Calculated properties

According to DFT (PBEsol), a (001) film of elemental silver (thickness: approx. 10 Å) has an a of 2.867 Å, a mean nearest-neighbour distance of 2.842 Å and a vertical distance between the top and bottom atoms of 8.017 Å.

At the HSE06@PBE level, Pb2SeTe [No. 2] shows a computed band gap of 0.90 eV. When PbSe0.5Te0.5 (alloy, Fm-3m) is measured, the band gap is 0.3 eV (300 K, optical gap).